Calculated properties

When AgNaRb₂Se₄Ti in C222, #21 (at 8 GPa) is calculated with DFT-r2SCAN, the lattice constant a is 6.133 Å, the lattice constant b is 12.65 Å, the lattice constant c is 5.773 Å, the density is 4.935 g/cm³, the mean distance to the nearest neighbour is 2.641 Å and the shortest distance from Se to its first shell of neighbours is 2.392 Å.
We ran MACE-MPA-0 (machine-learned potential) on PdSn₂ in Pnnm, #58 and found that its volume is 23 Å³/atom. In the lab, PdSn2 (I41/acd) shows a volume of 21.37 Å³/atom (diffraction).
We ran DFT-PBEsol on V2MoAl in P42/mmc and found that its volume is 14 Å³/atom.
We ran DFT (LDA) on ordered Ba₀.₂Ca₀.₈O in C2/m, #12 and found that its energy of formation is -3.2 eV/atom.
We ran MEAM (force field) on CoMnNi₄ in Pmm2, #25 (at 10 GPa) and found that its volume is 11 Å³/atom.
We ran DFT-HSE06 on F₆InSr in Fm3̄m, #225 (at the lattice parameters of CaInF₆) and found that its lowest optical phonon at the zone centre (negative if imaginary) is -69.32 cm⁻¹.
When GeRhTi in P6̄2m, #189 is calculated with HSE12+SOC, the density of states within about 0.2 eV of the Fermi level is 0.469 states/eV per atom.
We ran DFT-PBEsol on HfTiCo2W2 in Imm2 and found that its elastic Debye temperature is 335.7 K.
When AgHf₂Pd₃ in P4mm, #99 is calculated with BEEF-vdW, the density of states within about 0.2 eV of the Fermi level is 0.379 states/eV per atom.
When B4P3Sb in Amm2 (+1.5% uniaxial strain along [100]) is calculated with PBE0, the calculated smallest direct gap is 2.026 eV.
We ran DFT-r2SCAN on BeZnSnSiP4 in I-4 and found that its static permittivity is 12.
When H₆LuNaRu in F4̄3m, #216 (shear strain of +4.5% between the [110] and [001] directions) is calculated with AM05, the energy relative to the unstrained cell is 3.038 meV/atom and the shear stress is 2.296 GPa.
When Ti4Ag in I4/mmm is calculated with DFT-PBEsol, the resistivity times mean free path, ρλ (in the basal plane) is 10.20 10⁻¹⁶ Ω m², the resistivity times mean free path, ρλ (along c) is 13.86 10⁻¹⁶ Ω m², the Poisson's ratio (Hill average) is 0.330, the longitudinal speed of sound in a polycrystal is 5.461 km/s, the transverse speed of sound in a polycrystal is 2.749 km/s and the elastic Debye temperature is 360.0 K.
When RhY₂ in R3̄m, #166 (at the lattice parameters of La₂Rh) is calculated with DFT-PBEsol, the mean distance to the nearest neighbour is 2.789 Å and the mean distance from the Y site to its 3 nearest neighbours is 2.789 Å.
When NiTi₂ in I4/mmm, #139 ((001) plane strained biaxially by -1.2%) is calculated with EAM (force field), the volume is 15 Å³/atom. Measurements on unstrained NiTi2 (Fd-3m) find a volume of 14.94 Å³/atom (diffraction).
When Lu2Mn3NiSn4 in C222 is calculated with DFT-PBEsol, the density of states within about 0.2 eV of the Fermi level is 0.894 states/eV per atom, the spin polarisation near the Fermi level is -21.71 % and the largest spin moment on one atom is 2.930 μB.
We ran DFT-r2SCAN on Ag₄AlGe₂PbSr₂ in C2, #5 and found that its volume is 23 Å³/atom.
When NbRu in Cmcm, #63 is calculated with MACE-MPA-0 (machine-learned potential), the energy of formation is -0.1 eV/atom.
We ran DFT-PBEsol on FeCoNiZnN in Pmmm and found that its volume is 10 Å³/atom.
When NbO₄Sr₂ in I4/mmm, #139 (at 10 GPa) is calculated with HISS, the calculated band gap is 0.0 eV.
We ran DFT-r2SCAN on AsMoP in Cmc2₁, #36 (biaxially strained by -2.25% in the (001) plane, cell otherwise fixed) and found that its mean distance to the nearest neighbour is 2.326 Å, its shortest distance from P to its first shell of neighbours is 2.268 Å and its longest distance from P to its first shell of neighbours is 2.464 Å.
We ran DFT-r2SCAN on BIn₃N₂P₂ in P4̄m2, #115 ((001) plane strained biaxially by -0.75%) (remark: without LO-TO splitting) and found that its top optical phonon is 650 cm-1.
We ran MACE-MPA-0+D3(BJ) (machine-learned potential) on LiScAlBiO6 in R3 and found that its energy of formation is -2.4 eV/atom.
When CaI₆RbSb in P312, #149 ((0001) plane strained biaxially by -0.75%) is calculated with r2SCAN+D4, the volume is 47 Å³/atom.
We ran SevenNet-l3i5+D3(BJ) (machine-learned potential) on AsRh₄Sb₃Se₄ in R3, #146 and found that its energy of formation is -0.6 eV/atom.
When C15 TaV₂ in Fd3̄m, #227 (uniaxial [110] strain of -3%, laterally clamped) is calculated with HISS, the lowest optical phonon at the zone centre (negative if imaginary) is 72.93 cm⁻¹.
When C₃NZr₄ in Pm3̄m, #221 (at the lattice parameters of Ti₄C₃N) is calculated with DFT-HSE06, the calculated band gap is 0.0 eV.
When IrAlF6 in R-3 is calculated with HISS, the mean electron mass is 2.28 m_e.
We ran WC on MoNi₂ in Fd3̄m, #227 and found that its volume is 12 Å³/atom.
We ran M06-SX on NiAs-type aluminium arsenide in P6₃/mmc, #194 and found that its volume is 18 Å³/atom. As measured, AlAs (F-43m) has a volume of 22.67 Å³/atom (diffraction).
When C₂NaS₂ in C2/m, #12 is calculated with DFT-HSE06, the calculated smallest direct gap is 1.976 eV.
We ran DFT-r2SCAN on InAlSb2 in P-4m2 (-0.8% biaxial strain in the (001) plane) and found that its energy relative to the unstrained cell is 0.988 meV/atom and its mean in-plane stress, positive in tension is -0.617 GPa.